First-principles data

Y2O3 (Pbcn) by DFT-PBEsol => average volume per atom 14 Å³ per atom [observed: Y2O3 (Ia-3): volume = 14.81 Å³/atom (diffraction)]
MgSiN2 (P3m1) by PBE+D3(BJ) => average volume per atom 11 Å³ per atom
SrTiO2 (R3m) by vdW-DF-C09 (remark: doubtful) => average volume per atom 16 Å³ per atom
CdPtF6 (R-3) by DFT-PBEsol => average volume per atom 14 Å³ per atom [observed: volume = 13.82 Å³/atom (diffraction)]
CuGaW2O8 (P2), -2.4% uniaxial strain along [001] by r²SCAN+D3(BJ) => average volume per atom 11 Å³ per atom
Mn2PBr (P3m1) by rVV10 => average volume per atom 22 Å³ per atom
Li2IrGa (F-43m) by optB88-vdW => average volume per atom 14 Å³ per atom [observed: Li2IrGa (Fm-3m): volume = 13.77 Å³/atom (diffraction)]
Ga4Br7 (R-3m) by DFT-PBEsol => average volume per atom 30 Å³ per atom
TiZr2TaSe8 (C2/m), -1.5% biaxial strain in the (100) plane by PBE+D3(BJ) => average volume per atom 22 Å³ per atom
PtPdNi2Si4 (Pm), -1.2% biaxial strain in the (001) plane by DFT (r2SCAN) => average volume per atom 13 Å³ per atom
Li5AgCl6 (P-3m1), -3% uniaxial strain along [1-100] by PET-MAD-S 1.6 (machine-learned potential) => average volume per atom 17 Å³ per atom
PdPtNi2 (P4mm) by EAM (force field) => average volume per atom 13 Å³ per atom